First-principles data

BiNbBr8 (C2/m, no. 12), -0.75% isotropic strain within the (001) plane by PBE+D3(BJ) -> mean atomic volume 31.8 Å³/atom
Cu2O (R-3m, no. 166), under uniaxial strain of +2.4% in the [1-100] direction by PET-OMAD-S (machine-learned potential) -> mean atomic volume 21.3 Å³/atom; vs lab value: unstrained Cu2O (Pn-3m): volume = 12.97 Å³/atom (diffraction)
L10 FePt (P4/mmm, no. 123), -1% isotropic strain within the (001) plane by GGA-PBE -> mean atomic volume 13.9 Å³/atom; vs lab value: unstrained FePt (P4/mmm): volume = 13.70 Å³/atom (diffraction)
IrAl2 (P4/mmm, no. 123), under uniaxial strain of +1% in the [110] direction by LDA -> mean atomic volume 16.7 Å³/atom
CoPd3Ni2 (Amm2), +2% biaxial strain in the (001) plane by GGA-PBEsol -> mean atomic volume 13.0 Å³/atom
ordered Cd0.5Zn0.5S0.5Se0.5 (P3m1, no. 156) by PET-OMAD-S (machine-learned potential) -> mean atomic volume 23.5 Å³/atom
GeSb2S2Te2 (R3m, no. 160) by rev-vdW-DF2 -> mean atomic volume 26.3 Å³/atom
ordered InP0.25As0.75 (R3m, no. 160) by GFN1-xTB (tight binding) -> mean atomic volume 27.7 Å³/atom
fcc Ti by PET-OMat-S (machine-learned potential) -> mean atomic volume 17.2 Å³/atom; vs lab value: Ti (P63/mmc): volume = 17.66 Å³/atom (diffraction)
ordered Si0.5Ge0.5 (P-6m2, no. 187) by r²SCAN -> mean atomic volume 21.3 Å³/atom
LuAgSe2 (P212121) by r²SCAN -> mean atomic volume 24.0 Å³/atom
Li2PNO2 (Cmc2_1, no. 36) by r²SCAN -> mean atomic volume 9.5 Å³/atom
NiAs-type MoN by GGA-PBEsol -> mean atomic volume 9.8 Å³/atom; vs lab value: MoN (P63mc): volume = 10.01 Å³/atom (diffraction)
TiPtSiGe (Pmn2_1, no. 31), under uniaxial strain of +1% in the [100] direction by PET-OMat-S (machine-learned potential) -> mean atomic volume 16.3 Å³/atom
Ta2VC3 (Immm), +1.5% biaxial strain in the (100) plane by PET-OMat-S (machine-learned potential) -> mean atomic volume 10.8 Å³/atom
rock-salt CaSe (Fm-3m) by PET-OMat-S (machine-learned potential) -> mean atomic volume 26.6 Å³/atom
SrCu2O3 (Cmmm, no. 65), -3% isotropic strain within the (001) plane by GGA-PBE -> mean atomic volume 13.1 Å³/atom
Ag3CuIn4 (Pmm2) by r²SCAN -> mean atomic volume 20.4 Å³/atom
GdCoNi8Si2 (I4_1/amd, no. 141) by PBE+U -> mean atomic volume 12.3 Å³/atom
SnHfSi2O8 (Pmmm, no. 47) by MACE-MPA-0 (machine-learned potential) -> mean atomic volume 10.2 Å³/atom
TiVCSn (P3m1, no. 156), at 12 GPa by PET-OMat-S (machine-learned potential) -> mean atomic volume 15.7 Å³/atom
ordered Sn0.25Si0.25Ge0.5 (P3m1, no. 156), P3m1 site ordering, fraction of unlike pairs = 33% by PET-OMAD-S (machine-learned potential) -> mean atomic volume 24.7 Å³/atom
wolframite-type ScTaO4 by BLYP -> mean atomic volume 12.2 Å³/atom
Zr3Mo2Si3 (P6_3/mcm, no. 193) by r²SCAN -> mean atomic volume 17.0 Å³/atom